Benchmark for Y2WO6 (P212121)

Volume: experiment: 13.01 Å³/atom (diffraction) | calculated: r²SCAN 12.97 Å³/atom